Simulation summary

formula; symmetry; method; modulus of rigidity [GPa]; Young's modulus [GPa]; Poisson ratio; D_calc [g/cm3]; modulus of hydrostatic compression [GPa]; universal anisotropy; experiment
La6OsCl10; P-1; r2SCAN+rVV10; 14.7; 37.3; 0.26; 4.59; 25.8; 0.82; -
orthorhombic Pd4 Sb3 Sn1; Imm2; r²SCAN; 35.0; 95.4; 0.36; 9.24; 117; 0.97; -
tetragonal B1 Pt1 Rh2 Sc1; P4/mmm; r²SCAN; 90.4; 238; 0.31; 10.8; 214; 0.64; -
rhombohedral Co1 Fe3 Zr2; R-3m; r²SCAN; 74.0; 189; 0.28; 7.66; 139; 0.21; -
orthorhombic Cl3 Rb1 Sr1; Pnma; r2SCAN+rVV10; 8.6; 22.9; 0.33; 2.85; 21.9; 0.92; -
orthorhombic Mo1 O4 W1; Cmmm; r2SCAN+U; 99.5; 261; 0.31; 8.08; 229; 2.9; -
CaZn3Si; Imma; r²SCAN; 40.2; 101; 0.25; 4.83; 68.6; 0.16; -
rhombohedral Mn1 O6 Sn2 Zn1; R3; r2SCAN+U; 53.2; 144; 0.35; 6.41; 157; 1.4; -
tetragonal Au3 Pd12 Ti1; P4/mmm; r²SCAN; 50.7; 139; 0.37; 12.9; 179; 1.5; -
orthorhombic Ga1 Te1 Zr2; Cmcm; r2SCAN+rVV10; 51.0; 122; 0.19; 7.12; 54.2; 2.0; -
beta-beryllium dichloride; -; r²SCAN; 8.9; 20.6; 0.16; 2.00; 9.3; 0.87; BeCl2 (α' (metastable, orthorhombic body-centred, SiS2 type), Ibam): density = 1.899 g/cm³
monoclinic Al1 In1 Sr1; C2/m; r²SCAN; 29.6; 72.5; 0.22; 4.63; 43.5; 0.27; -
monoclinic Br2 Hg2 S2 Sn1; P21/c; r2SCAN+rVV10; 9.2; 24.5; 0.33; 6.34; 23.6; 0.67; -
rhombohedral Co1 Pd1 Si4; R-3m; r²SCAN; 50.5; 137; 0.36; 5.48; 165; 1.4; -
rhombohedral Al3 Ga1 Ni4; R3; r²SCAN; 85.9; 220; 0.28; 6.65; 170; 0.09; -
Rh4Ga3Ge; P4/mmm; r²SCAN; 55.7; 153; 0.37; 10.5; 203; 0.97; -
Mg9Si5; R32; r²SCAN; 41.1; 101; 0.23; 2.19; 61.2; 0.67; -
tetragonal C2 Nd2 W1; P42/mnm; r²SCAN; 75.2; 191; 0.27; 9.37; 138; 0.12; -
monoclinic Ag2 Ga3 La2; C2/m; r²SCAN; 28.5; 74.9; 0.31; 7.46; 63.6; 1.3; -
orthorhombic CuCNH2S2; P212121; r²SCAN; 17.9; 45.0; 0.26; 2.76; 29.1; 0.63; -
orthorhombic Ir1 O3 Sr1; Cmcm; r²SCAN; 84.1; 217; 0.29; 8.86; 169; 0.60; Ir1 O3 Sr1 (Pnma): bulk modulus = 187.1 GPa
hexagonal Mn3 Si1 Ti2; P63/mmc; r²SCAN; 105; 237; 0.13; 5.92; 107; 0.04; -
triclinic In2 Mn1 S3 Se1; P1; r2SCAN+rVV10; 16.7; 43.3; 0.30; 4.31; 35.2; 1.6; In2 Mn1 S3 Se1 (spinel, Fd-3m): density = 4.73 g/cm³ (hydrostatic weighing)
orthorhombic In3 Mg2 Rh1; Pmma; r²SCAN; 20.8; 55.9; 0.35; 6.52; 55.2; 3.4; -
szmikite (MnSO4·H2O); -; r2SCAN+U; 21.2; 55.3; 0.30; 2.91; 40.9; 1.3; density = 2.87 g/cm³ (szmikite, given as specific gravity)
cubic Cr4 Mn1 S8 Zn1; F-43m; r²SCAN; 41.7; 109; 0.30; 3.83; 90.6; 0.28; -
monoclinic Mn1 Se4 Ta1; C2/m; r2SCAN+rVV10; 21.6; 53.8; 0.25; 6.80; 31.0; 2.0; -
rhombohedral Ca3 Mg1 Mn1 O6; R-3c; r2SCAN+U; 83.3; 207; 0.24; 3.88; 133; 0.27; -
cubic Er4 Rh7 Sb6; Im-3m; r²SCAN; 61.2; 160; 0.30; 10.7; 136; 0.06; -
Ba3Ti4Ta4O21; C2/c; r²SCAN; 85.6; 216; 0.26; 6.60; 151; 0.07; -
orthorhombic As1 Mg1 Mn1 O5; P212121; r2SCAN+U; 27.1; 71.0; 0.31; 3.81; 55.8; 1.4; -
monoclinic O11 Ti4 Y2; C2/c; r²SCAN; 65.6; 171; 0.31; 4.57; 137; 0.73; -